Computed values

With r²SCAN, we obtain for Al2BP2As (I-4m2, no. 119) (+1% [100] uniaxial strain) a lattice parameter c of 16.19 Å, a theoretical density of 3.069 g/cm³, a mean nearest-neighbour (NN) spacing of 2.239 Å, a minimum first-shell distance around P of 2.119 Å, a distance from phosphorus to the furthest atom in its first coordination sphere of 2.344 Å and a mean transverse strain ε_trans of -0.196 %.
Calculations on Pb4SiGe3 (P3m1, no. 156) (-0.75% (10-10) biaxial strain) with r²SCAN yield a lattice parameter c of 14.54 Å, a theoretical density of 7.190 g/cm³, a mean nearest-neighbour (NN) spacing of 2.644 Å, a minimum first-shell distance around Ge of 2.416 Å, a distance from germanium to the furthest atom in its first coordination sphere of 2.752 Å and a (10-10) out-of-plane strain of 0.498 %.
Calculations on NaGa4 (I4/mmm) with r²SCAN (remark: doubtful: two programs disagree under PBEsol) yield a lattice parameter c of 11.14 Å. Experiment gives it a = 4.223, c = 11.19 Å (diffraction).
With r²SCAN, we obtain for BeCd2ZnS4 (R3m, no. 160) (-2.4% [11-20] uniaxial strain) a lattice parameter c of 39.10 Å, a theoretical density of 4.257 g/cm³, a mean nearest-neighbour (NN) spacing of 2.315 Å, a minimum first-shell distance around Be of 2.063 Å, a distance from beryllium to the furthest atom in its first coordination sphere of 2.375 Å and a mean transverse strain ε_trans of 0.776 %.
Calculations on Rh3Sn (I4/mmm, no. 139) (-2% (100) biaxial strain) with r²SCAN yield a lattice parameter c of 7.441 Å, a theoretical density of 11.96 g/cm³, a mean nearest-neighbour (NN) spacing of 2.695 Å, a minimum first-shell distance around Sn of 2.692 Å, a distance from tin to the furthest atom in its first coordination sphere of 2.825 Å and a (100) out-of-plane strain of 2.276 %.
Calculations on TaPd (P4/nmm) (+0.8% uniaxial strain along [100]) with r²SCAN yield a lattice parameter c of 6.056 Å, a theoretical density of 14.54 g/cm³, a mean nearest-neighbour (NN) spacing of 2.697 Å, a minimum first-shell distance around Ta of 2.697 Å, a distance from tantalum to the furthest atom in its first coordination sphere of 3.314 Å and a mean transverse strain ε_trans of -0.339 %.
Calculations on CrCdInF6 (P312) with HSE (remark: doubtful: two programs disagree under PBEsol) yield a lattice parameter c of 5.838 Å.
Calculations on Ir2CuZn (P4mm, no. 99) (+0.75% [100] uniaxial strain) with r²SCAN yield a lattice parameter c of 7.211 Å, a theoretical density of 15.85 g/cm³, a mean nearest-neighbour (NN) spacing of 2.616 Å, a minimum first-shell distance around Cu of 2.579 Å, a distance from copper to the furthest atom in its first coordination sphere of 2.740 Å and a mean transverse strain ε_trans of -0.304 %.
With r²SCAN, we obtain for Ga3NAs2 (P3m1) (-1.2% biaxial strain in the (10-10) plane) a lattice parameter c of 9.117 Å, a theoretical density of 5.551 g/cm³, a mean nearest-neighbour (NN) spacing of 2.188 Å, a minimum first-shell distance around Ga of 1.936 Å, a distance from gallium to the furthest atom in its first coordination sphere of 2.419 Å and a (10-10) out-of-plane strain of 1.359 %.
Calculations on stannite Cu2CdSnSe4 (-2.4% (100) biaxial strain) with r²SCAN yield a lattice parameter c of 11.20 Å, a theoretical density of 5.800 g/cm³, a mean nearest-neighbour (NN) spacing of 2.458 Å, a minimum first-shell distance around Se of 2.407 Å, a distance from selenium to the furthest atom in its first coordination sphere of 2.650 Å and a (100) out-of-plane strain of 3.145 %. Measurements on unstrained Cu2CdSnSe4 (tetragonal, I-42m) find c = 11.39 Å and a density of 5.75 g/cm³ (experimental density).
With r²SCAN, we obtain for Rb2CdGeS4 (I-4, no. 82) (remark: doubtful: two programs disagree under PBEsol) a lattice parameter c of 8.477 Å.
With r²SCAN+D3(BJ), we obtain for MgS2O6 (R3, no. 146) (remark: doubtful) a lattice parameter c of 16.50 Å.